Calculated properties

crystal, space group, system, lab value, functional, remark, volume per atom [Å3/atom]
Ag1 Au1 B4 C4, "P2/m, no. 10", -, -, PBE, -, 12
NiO, Fm-3m, at 20 GPa, NiO (Fm-3m) at ambient pressure: volume 9.08 Å³/atom (diffraction), MACE-MPA-0 (machine-learned potential), -, 9
beta-quartz germanium(IV) oxide, -, -, GeO2 (P42/mnm): volume 9.21 Å³/atom (diffraction), PBEsol, -, 17
Ge1 Sc2 Te4, "R3m, no. 160", -, -, LDA, -, 27
MoRu2IrO8, Imm2, at 10 GPa, -, r2SCAN, -, 10
tetragonal InTe, I4/mcm, -, InTe (Fm-3m): volume 29.22 Å³/atom (diffraction), MACE-MPA-0 (machine-learned potential), -, 34
ZnB2CSi, Pmn21, +2.4% uniaxial strain along [100], -, CHGNet 0.3.0 (machine-learned potential), doubtful: it relaxed to a cell whose proportions differ from the given one's by over 8%, 13
Os4GeSi3, R3, -, -, SevenNet-l3i5 (machine-learned potential), -, 14
Mo1 Ru1, "P6̄m2, no. 187", +1.6% biaxial strain in the (0001) plane, -, PBE, -, 15
N5 Nb2 Ta3, "Amm2, no. 38", -, -, PBEsol, -, 11
Cd2 S1 Se1, "I2₁2₁2₁, no. 24", -, -, PBEsol, -, 26
zinc monoselenide (ZnSe), "R3m, no. 160", -, ZnSe (F-43m): volume 22.55 Å³/atom (diffraction), Stillinger-Weber (force field), -, 23
Cd1 Mg1 S1 Se1, "R3m, no. 160", -, -, PBEsol, -, 20
Ru7Co, P4/mmm, +1.6% uniaxial strain along [001], -, SevenNet-l3i5 (machine-learned potential), -, 14
F6 In2 K1 Mo1, "Fm3̄m, no. 225", -, -, PBE, -, 19
MgCo3O4, Cm, -, -, PBE, -, 12
palladium monoselenide (PdSe), "P6₃/mmc, no. 194", -, "PdSe (P42/mbc): volume 19.50 Å³/atom (153 K, diffraction)", PBEsol, -, 18
CrNbS4, Cmmm, -2% uniaxial strain along [001], -, PET-OMat-S (machine-learned potential), -, 19
manganese monoselenide (MnSe), "I4̄m2, no. 119", -1.2% biaxial strain in the (110) plane, unstrained MnSe (P63mc): volume 24.70 Å³/atom (diffraction), SevenNet-0 (machine-learned potential), doubtful, 26
S4 Ti1 Zr1, "P3̄m1, no. 164", +1.2% biaxial strain in the (0001) plane, -, r²SCAN+D3(BJ), -, 21
C5 Nb3 Ta2, "Immm, no. 71", -1.5% uniaxial strain along [100], -, r2SCAN, -, 11
RbAu3Se2, P-3m1, -, volume 28.17 Å³/atom (diffraction), PBE, -, 32
Au1 Hf3 Zn2, "P3̄m1, no. 164", +1% uniaxial strain along [0001], -, PET-MAD-S 1.6 (machine-learned potential), -, 18
kesterite copper zinc tin selenide, -, +2% biaxial strain in the (100) plane, unstrained Cu2ZnSnSe4 (I-42m): volume 22.93 Å³/atom (diffraction), SevenNet-0 (machine-learned potential), -, 24